First-principles data

NiAl2O4 (P4122), double counting: following, kelvin: 600 by r2SCAN+DMFT at 600 K, paramagnetic => paramagnet's largest lasting local moment along one axis by DMFT 1.88 μB, largest instantaneous local moment along one axis by DMFT 1.91 μB
PdGaGe2Ir2Te3 (P21/c) by r2SCAN+rVV10 => volume 20 Å³ per atom
Ni₂SiO₄ spinel (100) surface by HSE06, as a correction to r2SCAN+U+rVV10 => ionisation energy by HSE06 8.10 eV, electron affinity by HSE06 at the most stable face 3.16 eV
Ti₃₆N₄₂H (P3), NM calculation by r2SCAN => volume 10 Å³ per atom
YLu₃O₆ (R3) by r2SCAN => volume 14 Å³ per atom
Pt₅MgSi (P4/mmm) by r2SCAN => volume 15 Å³ per atom
Al₃BaNaN₄ (P1̄) by HSE06 => theoretical least direct gap 3.91 eV, theoretical band gap with spin-orbit coupling 3.87 eV, density 4.30 g/cm³, energy above competing phases 84 meV/atom
CrNaK₂F₆ (Fm3̄m) by a learned potential, on slabs that it relaxed and DFT didn't => mean surface energy of the equilibrium shape, from slabs that a learned potential relaxed and DFT didn't 0.58 J/m², share of the equilibrium shape on its main form of face, from slabs that a learned potential relaxed and DFT didn't 37 %, flatness of the equilibrium shape, from slabs that a learned potential relaxed and DFT didn't 1, elongation of the equilibrium shape, from slabs that a learned potential relaxed and DFT didn't 1, sphericity of the equilibrium shape, from slabs that a learned potential relaxed and DFT didn't 0.97
InBe₂CuTe₄ (I4̄) by r2SCAN+rVV10 => bulk modulus 56 GPa
BiBa₄LiTe₃ (Pbcm), V_{Te}⁰, Te-rich by r2SCAN+rVV10 => formation energy 4.5 eV
Nb₆O (Pmma) by r2SCAN => density 8.39 g/cm³, energy above competing phases 37 meV/atom, cohesive energy 6.52 eV/atom, states at Fermi level 0.87 per eV per atom
Pt2GaGe2 (P63/mmc) by r2SCAN => density 11.44 g/cm³, energy above competing phases 26 meV/atom, cohesive energy 4.86 eV/atom, states at Fermi level 0.31 per eV per atom
YBe2F7 (Pa-3) by PBEsol => shear modulus 21 GPa, Young's modulus 56 GPa
CuLaSb (P6₃/mmc) by r2SCAN => density 7.22 g/cm³, energy above competing phases 93 meV/atom, cohesive energy 4.39 eV/atom, states at Fermi level 0.10 per eV per atom
KBa₂O₅As (I4/mcm) by HSE06 => theoretical band gap 3.8 eV
SnPd₂Ba (201) surface (Pnma) by r2SCAN => work function 3.2 eV
In₈Ge₆O₂₈BP (2̄12) surface (P1) by r2SCAN (remark: may be polar) => surface energy 1.0 J/m²
SiC (P3̄m1) by r2SCAN => density 3.19 g/cm³, cohesive energy 6.37 eV/atom [experiment: SiC (phase not stated): density 3.2 g/cm³ (fibre); SiC (β, F-43m): cohesive energy 300 kcal/mol]
FeAgS₂ (Pna2₁) by r2SCAN => shear modulus 16 GPa, Young's modulus 44 GPa
PdSeS (P2₁) by HSE06 => theoretical least direct gap 1.63 eV [experiment: PdSeS (alloy, Pbca): band gap 0.65 eV]
BiGa₁₆Y₇ (P6/mmm) by r2SCAN => density 6.39 g/cm³, energy above competing phases 50 meV/atom, cohesive energy 3.82 eV/atom, states at Fermi level 0.39 per eV per atom
ZnSnAsP (I212121) by HSE06 => theoretical least direct gap 1.20 eV
Al₃YTe₆ (202̄1) surface (P3̄1c) by r2SCAN+rVV10 => surface energy 0.4 J/m²
Sn₃In₈Zn₄MoP₁₆ (112) surface (P4̄m2) by r2SCAN => ionization potential 5.1 eV